Computed values

With HSE, we obtain for vacancy-ordered double perovskite Rb2SnBr6 (space group Fm-3m) a calculated min. direct gap of 2.24 eV, a calculated energy gap including spin-orbit interaction of 2.13 eV and a calculated lowest direct energy gap with spin–orbit effects of 2.13 eV. Calculations on monoclinic Na3Tl3OsO8 (space group C2/m, monoclinic) with HSE yield a calculated min. direct gap of 0.98 eV. With HSE, we obtain for triclinic Y2Te5O13 (space group P-1, triclinic) a calculated min. direct gap of 4.28 eV, a calculated energy gap including spin-orbit interaction of 4.16 eV and a calculated lowest direct energy gap with spin–orbit effects of 4.23 eV. Calculations on C23H14O (space group P-1) with HSE yield a calculated min. direct gap of 2.52 eV and a calculated energy gap including spin-orbit interaction of 2.49 eV. Calculations on orthorhombic Cs2MnSiO4 (space group Cmc21, orthorhombic) with HSE yield a calculated min. direct gap of 4.05 eV. Calculations on tetragonal CaSF (space group I4/mmm, tetragonal) with HSE yield a calculated min. direct gap of 3.14 eV and a calculated energy gap including spin-orbit interaction of 3.11 eV. With HSE, we obtain for monoclinic KMoOCl4 (space group P21/c, monoclinic) a calculated min. direct gap of 2.96 eV. With HSE, we obtain for SmErCr2O8 (space group F222) (remark: 4f levels left out) a calculated min. direct gap of 2.30 eV. Calculations on Zn2Mn3O8 (space group P63mc) with r2SCAN+U yield a calculated min. direct gap of 1.75 eV. With HSE, we obtain for ScO2 (space group C2/m) a calculated min. direct gap of 5.47 eV and a calculated energy gap including spin-orbit interaction of 5.31 eV. With HSE, we obtain for monoclinic Cs2IF7 (space group C2/c, monoclinic) a calculated min. direct gap of 5.02 eV, a calculated energy gap including spin-orbit interaction of 4.80 eV and a calculated lowest direct energy gap with spin–orbit effects of 4.83 eV. Calculations on trigonal Sr3Al2NpO9 (space group P-3m1, trigonal) with HSE yield a calculated min. direct gap of 3.21 eV. Calculations on monoclinic NH4AlBP2O8(OH) (space group P21/c, monoclinic) with HSE yield a calculated min. direct gap of 7.30 eV and a calculated energy gap including spin-orbit interaction of 7.30 eV. Calculations on tetragonal NiSb2O6 (space group P42/mnm, tetragonal) with HSE yield a calculated min. direct gap of 2.85 eV and a calculated energy gap including spin-orbit interaction of 2.85 eV. When NiSb2O6 (tetragonal trirutile, P42/mnm) is measured, the band gap is 3.2 eV (powder, nanostructure, UV-vis absorption). With HSE, we obtain for monoclinic RbKAsH (space group Cm, monoclinic) a calculated min. direct gap of 1.96 eV and a calculated energy gap including spin-orbit interaction of 1.80 eV. With HSE, we obtain for tetragonal Rb2KCuF6 (space group I4/m, tetragonal) a calculated min. direct gap of 4.38 eV.